HfTi3O8 (P-4m2, #115), under biaxial strain of +0.5% in the (100) plane | DFT-PBEsol | computed smallest direct gap: 2.205 eV
CsMgCl3 (R-3m) | DFT-HSE06 | computed smallest direct gap: 6.689 eV [measured: CsMgCl3 (P63/mmc): band gap = 8.5 eV]
rhombohedral perovskite cesium trichlorogermanate, uniaxial strain ∥ [1-100]: +1.5% | rSCAN | computed smallest direct gap: 2.265 eV
carbon dioxide (P6222, #180) | HSE03 | computed smallest direct gap: 8.357 eV
rutile hafnium(IV) oxide (P42/mnm, #136) | GW (G₀W₀@PBE) | computed smallest direct gap: 5.735 eV [measured: HfO2 (monoclinic, P21/c): smallest direct gap = 5.61 eV (powder, 300 K, diffuse reflectance)]
beta-trigermanium tetranitride (P63/m, #176), +1% (0001) biaxial strain, out-of-plane dimension fixed | HSE06@PBE | computed smallest direct gap: 3.325 eV
MoSSe (P-6m2, #187), uniaxial strain ∥ [1-100]: -0.8% | GW (G₀W₀@PBEsol) | computed smallest direct gap: 1.415 eV
TiSnS2Se2 (P3m1, #156) | rev-vdW-DF2 (remark: doubtful: the gap is so narrow that the bands may be crossed or inverted) | computed smallest direct gap: 0.231 eV
2H-CuGaO2 (P63/mmc), +3% biaxial strain in the (0001) plane | GW (G₀W₀@PBE) | computed smallest direct gap: 2.505 eV [measured: unstrained CuGaO2 (Pna21): band gap = 1.47 eV (powder, diffuse reflectance absorption edge)]
Cd2Zn2Se3Te (Pmm2), +2.4% shear strain between [001] and [010] | HSE06@PBE | computed smallest direct gap: 1.134 eV
HfPt2SSe5, 2D sheet, uniaxially strained by -2% along a shortest lattice vector | PW91 | computed smallest direct gap: 0.956 eV
pyrochlore cadmium pyrotantalate, uniaxial strain ∥ [110]: +1% | DFT-PBEsol | computed smallest direct gap: 2.336 eV